First-principles data

Compound	Functional	a [Å]	Density ρ [g/cm3]	Average nearest-neighbor distance [Å]	experiment
cubic MgO2	r2SCAN meta-GGA	4.834	3.310	1.685	density = 3.3 g/cm³; MgO2 (Pa-3): a = 4.839 Å (nanostructure, powder XRD matched to a JCPDF card)